Calculations on Ba2LaSnS5 (Cmc21) with r2SCAN+rVV10 yield a formation energy of -1.93 eV per atom. Calculations on CeU4CN4 (R-3m, rhombohedral) with r2SCAN meta-GGA yield a formation energy of -1.30 eV per atom. Calculations on Y5Ni2As (I4/mcm, tetragonal) with r2SCAN meta-GGA yield a formation energy of -0.59 eV per atom. With r2SCAN+U, we obtain for CaTiTa(PO4)3 (R3c) a formation energy of -2.88 eV per atom. With r2SCAN meta-GGA, we obtain for Sr2Cu4AgGe3 (P-4m2, tetragonal) a formation energy of -0.31 eV per atom. With r2SCAN meta-GGA, we obtain for Pt3Zn8 (C2/m, monoclinic) a formation energy of -0.46 eV per atom. Calculations on LaPt4Ge12 (Im-3, cubic) with r2SCAN meta-GGA yield a formation energy of -0.42 eV per atom. With r2SCAN meta-GGA, we obtain for Sc3AuGa2 (P4/mmm, tetragonal) a formation energy of -0.71 eV per atom. With r2SCAN+rVV10, we obtain for Tl2Pb2USe6 (C2/m, monoclinic) a formation energy of -0.78 eV per atom. Calculations on CsBaF3 (C2/c, monoclinic) with r2SCAN meta-GGA yield a formation energy of -3.59 eV per atom. With r2SCAN+rVV10, we obtain for Ra4Hf3S10 (I4/mmm) a formation energy of -2.17 eV per atom. With r2SCAN meta-GGA, we obtain for Cu2AsTeSe2 (Cmc21) a formation energy of -0.09 eV per atom. Calculations on TlCu2Se2 (I4/mmm, tetragonal) with r2SCAN meta-GGA yield a formation energy of -0.32 eV per atom. Experimentally, it has a formation enthalpy of -118.6 kJ/mol (298 K, EMF of cells with a Cu+ solid electrolyte). With r2SCAN meta-GGA, we obtain for SrMg2Ni9 (R-3m) a formation energy of -0.06 eV per atom. With r2SCAN meta-GGA, we obtain for Rb2KRhH6 (Fm-3m, cubic) a formation energy of -0.41 eV per atom. Calculations on SrMn(SeO4)2 (R-3, rhombohedral) with r2SCAN+U yield a formation energy of -1.58 eV per atom. Calculations on GdYO2(OH)2 (Pm) with r2SCAN meta-GGA yield a formation energy of -2.82 eV per atom. Calculations on Nb6VPt (Pm-3, cubic) with r2SCAN meta-GGA yield a formation energy of -0.24 eV per atom. With r2SCAN+rVV10, we obtain for NaCSO3Cl3·H2O (P21/c) a formation energy of -1.09 eV per atom. Calculations on CaSbF5 (P21/c, monoclinic) with r2SCAN meta-GGA yield a formation energy of -3.22 eV per atom. Calculations on CsLiPuCl6 (P-31c) with r2SCAN+rVV10 yield a formation energy of -2.20 eV per atom. Calculations on SrRuN3 (P2/m) with r2SCAN meta-GGA yield a formation energy of -0.34 eV per atom. Calculations on Ca2IrAl3 (R-3m, rhombohedral) with r2SCAN meta-GGA yield a formation energy of -0.55 eV per atom. Calculations on L12 TaCo3 (Pm-3m) with r2SCAN meta-GGA yield a formation energy of -0.08 eV per atom. Calculations on MgSi (Pnma, orthorhombic) with r2SCAN meta-GGA yield a formation energy of -0.04 eV per atom. Calculations on ScCoC (C2/m, monoclinic) with r2SCAN meta-GGA yield a formation energy of -0.31 eV per atom. Calculations on CsUIrS3 (Cmcm, orthorhombic) with r2SCAN+rVV10 yield a formation energy of -1.30 eV per atom. With r2SCAN+rVV10, we obtain for C6H8N10 (P21/c, monoclinic) a formation energy of -0.15 eV per atom. With r2SCAN meta-GGA, we obtain for Ba2Mg12Ag7 (P-6) a formation energy of -0.16 eV per atom. With r2SCAN+U, we obtain for Rb4U3NpO12 (I4/mmm) a formation energy of -3.13 eV per atom. Calculations on Rb2TiSi6O15 (Cc, monoclinic) with r2SCAN meta-GGA yield a formation energy of -2.99 eV per atom. With r2SCAN meta-GGA, we obtain for La5Co2Te (I4/mcm, tetragonal) a formation energy of -0.41 eV per atom.